Calculated properties

Task: estimate the DFT (LDA) result for MnNiCu2 in I4/mmm.
Answer: net magnetic moment 1.0 μB/atom

Q: What does DFT (LDA) give for CaOsRuO6 in No. 149?
A: The net magnetic moment is 0.0 μB/atom.

Task: estimate the hybrid DFT (HSE06) result for W3Mn in Cmmm.
Answer: net magnetic moment 0.8 μB/atom

Q: What does TM give for MoPt3 in No. 221?
A: The net magnetic moment is 0.5 μB/atom.

Task: estimate the mBJ result for ZnCrF6 in No. 148 (under uniaxial strain of +1.2% in the [0001] direction).
Answer: net magnetic moment 0.2 μB/atom

Task: estimate the DFT-PBEsol result for HfMnRuRh in No. 216.
Answer: net magnetic moment 1.0 μB/atom

Task: estimate the LDA (VWN) result for Mn3FeAl4 in No. 123.
Answer: net magnetic moment 0.7 μB/atom

Q: What does hybrid DFT (HSE06) give for L10 MnRh in No. 123?
A: The net magnetic moment is 2.5 μB/atom.

Q: What does PBEsol+SOC give for HfAl2Mn3 in No. 123 (strained +3.6% in shear between [100] and [001])?
A: The net magnetic moment is 1.2 μB/atom.

Task: estimate the WC result for MnGaSn in No. 107 (remark: not the ground state).
Answer: net magnetic moment 0.5 μB/atom

Task: estimate the SCAN+rVV10 result for MnGa in Cmcm.
Answer: net magnetic moment 1.7 μB/atom

Q: What does WC give for FeNi4 in No. 71 (biaxially strained by +1.5% in the (100) plane)?
A: The net magnetic moment is 1.1 μB/atom.
In experiments on unstrained Fe0.2Ni0.8 (alloy, Fm-3m), the saturation moment per atom is 1.06 μB (magnetization below 5 K).

Q: What does PBEsol+U give for SrCu3O4 in No. 65 ([010] axis strained by -1.5%, remaining dimensions unchanged) (remark: doubtful)?
A: The net magnetic moment is 0.1 μB/atom.

Task: estimate the PBEsol+SOC result for CoNiCu in No. 156.
Answer: net magnetic moment 0.7 μB/atom

Task: estimate the hybrid DFT (HSE06) result for B2 NiMn in Pm-3m (+0.8% uniaxial strain along [110]).
Answer: net magnetic moment 2.5 μB/atom

Task: estimate the hybrid DFT (HSE06) result for Cs2KMoBrF5 in I4mm (+3% biaxial strain in the (001) plane, other dimensions held).
Answer: net magnetic moment 0.3 μB/atom

Q: What does r2SCAN+rVV10 give for NaRuF6 in R-3 (-1% biaxial strain in the (0001) plane)?
A: The net magnetic moment is 0.4 μB/atom.

Q: What does LAK give for NiCo3 in No. 221 (at the lattice parameters of MoCo3) (remark: doubtful: a control may not isolate what it is meant to, or may not be quite as described)?
A: The net magnetic moment is 1.6 μB/atom.

Q: What does r2SCAN+rVV10 give for Mn2PtGe in P4/mmm?
A: The net magnetic moment is 2.0 μB/atom.

Task: estimate the r2SCAN+SOC result for MnSn2 in No. 123 (remark: not the ground state).
Answer: net magnetic moment 1.3 μB/atom

Q: What does GAM give for ScPdCoIn in No. 216?
A: The net magnetic moment is 0.3 μB/atom.

Q: What does DFT (r2SCAN) give for TbCuP2 in No. 119?
A: The net magnetic moment is 1.5 μB/atom.

Q: What does LDA (VWN) give for VS2 in No. 166 (biaxially strained by -0.8% in the (0001) plane)?
A: The net magnetic moment is 0.0 μB/atom.

Task: estimate the AM05 result for PtPdCo4 in F-43m.
Answer: net magnetic moment 1.3 μB/atom